Computed values

We ran PBE0@PBE on alpha-Si3N4 (P31c, #159) and found that its calculated band-gap energy is 6.87 eV. Measurements on Si3N4 (P31c) find an optical gap of 5.6 eV (powder, diffuse reflectance edge).
When InScN2 (C2/m) is calculated with PBE, the density is 6.332 g/cm3, the average distance from each atom to its closest neighbor is 2.280 Å, the unit cell dimension a is 10.82 Å, the unit-cell edge length b is 3.270 Å, the cell length c is 5.639 Å and the lattice angle β of the conventional cell is 99.25 °.
When AlSb ((111) plane strained biaxially by +4.5%) is calculated with PBEsol (remark: doubtful), the ⟨ε∞⟩ is 13.43. When unstrained AlSb (cubic, F-43m) is measured, the electronic permittivity is 10.24.
We ran MS2 on wurtzite InSb (remark: doubtful: so small a gap may close between the k-points) and found that its calculated band-gap energy is 0.07 eV. Measurements on InSb (ZnS type, F-43m) find a band gap of 0.17 eV (298 K).
We ran r2SCAN on Ta2VC3 (I4/mmm, #139) ((001) plane strained biaxially by -0.75%) and found that its density of states within about 0.2 eV of the Fermi energy is 0.368 states/eV per atom, its E_strained − E_unstrained is 3.092 meV per atom and its mean in-plane stress (negative in compression) is -6.365 GPa.
When WC-type MoN (P-6m2, #187) is calculated with r2SCAN, the frequency of the lowest Γ-point optical mode (negative values denote imaginary frequencies) is 497.5 cm-1.
When GaN (P6_3/mmc, #194) is calculated with PBEsol, the density is 7.212 g/cm3, the average distance from each atom to its closest neighbor is 2.129 Å, the unit cell dimension a is 2.971 Å, the cell length c is 5.044 Å and the minimum nearest-neighbour distance for Ga is 2.129 Å. When GaN (wurtzite, P63mc) is measured, the density is 6.15 g/cm³ (300 K).
When Ge2SnN4 (Pm, #6) is calculated with PBEsol, the electron band mass is 0.19 m_e.
When TiMoSe2Te2 (Pm, #6) (at p = 0.5 GPa) is calculated with PBE+D3(BJ), the volume per atom is 22.2 A^3/atom.
When an ultrathin sheet of NaGaSeTe (in the InGaSeTe lattice) is calculated with PBEsol, the density of states within about 0.2 eV of the Fermi energy is 1.089 states/eV per atom.
When CaIn (I4/mmm, #139) is calculated with PBEsol, the density of states within about 0.4 eV of the Fermi energy is 0.451 states/eV per atom.
When Cs3La3Si2Cl4 (Cc, #9) is calculated with PET-OMat-S+D3(BJ) (machine-learned potential), the volume per atom is 37.2 A^3/atom.
When BaFe2HfO6 (R32) is calculated with LDA, the calculated band-gap energy is 0.00 eV.
When rock-salt ScAs (Fm-3m) is calculated with PBE, the volume per atom is 20.7 A^3/atom. Experiment gives ScAs (Fm-3m) a volume of 20.39 Å³/atom (diffraction).
When RhAgCd2 (Fm-3m) (on the lattice of AuAgCd2) is calculated with PET-OMat-S (machine-learned potential), the frequency of the lowest Γ-point optical mode (negative values denote imaginary frequencies) is 64.94 cm-1.
When PbBi2RuO6 (R32) (at 6 GPa) is calculated with PBE, the volume per atom is 16.1 A^3/atom.
We ran HSE06 on AuCuGa2O4 (P-6m2) (at 9 GPa) and found that its calculated band-gap energy is 1.61 eV.
We ran PBEsol on LiNbO3-type LiTaO3 (-1% strain applied along the [11-20] axis) and found that its cell length c is 13.82 Å, its density is 7.485 g/cm3, its average distance from each atom to its closest neighbor is 1.939 Å, its shortest center-to-vertex distance in the O coordination polyhedron is 1.917 Å, its longest center-to-vertex distance in the O coordination polyhedron is 2.286 Å and its average Poisson strain is 0.216 %. In experiments on unstrained LiTaO3 (R3c), a = 5.154, c = 13.781 Å (single crystal, 298 K, congruent composition). In experiments on unstrained LiTaO3 (trigonal, R3c), the density is 7.454 g/cm³ (298 K, X-ray density).
When TiNbVSi6 (P2, #3) is calculated with rev-vdW-DF2, the ΔEf is -0.48 eV/atom.
When Ru4Ir3 (P3m1, #156) is calculated with PET-OMAD-S (machine-learned potential), the volume per atom is 13.6 A^3/atom.
We ran LDA on HfCo6Ge3Si3 (P-6m2) and found that its density of states within about 0.4 eV of the Fermi energy is 0.667 states/eV per atom.
We ran r2SCAN on LaBiAl2O6 (P4_2/mcm, #132) and found that its volume per atom is 10.8 A^3/atom.
We ran HSE06@PBE on ordered Cd0.8Zn0.2Te (Imm2, #44) ((001) plane strained biaxially by -3%) and found that its calculated lowest direct bandgap is 1.407 eV. In experiments on Cd0.8Zn0.2Te (alloy, F-43m), the optical gap is 1.57 eV (300 K, transmission cut-on energy, optical transmission).
When NbP (I4_1md, #109) ((100) plane strained biaxially by -1.6%) is calculated with revTPSS, the calculated band-gap energy is 0.00 eV. In experiments on unstrained NbP (non-centrosymmetric tetragonal, I41md), the band gap is 0 eV (metallic, no gap).